Simulation summary

At the GGA-PBEsol level, the (11-20) face of trigonal TiWCN (space group P3m1, No. 156) (4.3 Å film) shows a work function φ of 4.1 eV.

According to LDA, hexagonal WS2 (space group P63/mmc, No. 194) has an E_form of -1.0 eV/atom. As measured, WS2 (P63/mmc) has a formation enthalpy of -259.4 kJ/mol (thermochemical tables).

According to GGA-PBE, a neutral Cu vacancy (site 2 of 2) in tetragonal Cu2AlGaS4 (space group I-4, No. 82) (32-atom cell, from the pure elements) has a defect formation enthalpy ΔH_f of 0.8 eV.

According to PET-OMAD-S+D3(BJ) (machine-learned potential), a sheet of Mo3Se5Te (space group Cm) (2 layers) has an energy of cleavage of 0.9 J/m2.

According to r²SCAN, tetragonal GeSi2C2Sn (space group I-4m2, No. 119) has a lattice parameter a of 3.494 Å, a lattice constant c of 15.18 Å, a crystallographic density D_x of 4.866 g/cc, a mean nearest-neighbour distance of 2.084 Å and a shortest interatomic distance of 2.004 Å.

At the GGA-PBE level, a neutral Pt vacancy in Pt (space group Fm-3m) (27-atom cell, from the pure elements) shows a defect formation enthalpy ΔH_f of 0.7 eV. Measurements on Pt (Fm-3m) find a vacancy formation energy of 1.5 eV (approximate).

According to r²SCAN, Te-site Sb in monoclinic Cd3TeS2 (space group Cm, No. 8) (1 in 6) has a calculated largest E_g near the Fermi energy of 0.696 eV and a calculated occupied-unoccupied gap of 0.421 eV.

According to GGA-PBE, the (11-20) face of trigonal InGa2SbAs2 (space group P3m1, No. 156) (8.6 Å film) has a calculated minimum direct band gap of 0.877 eV.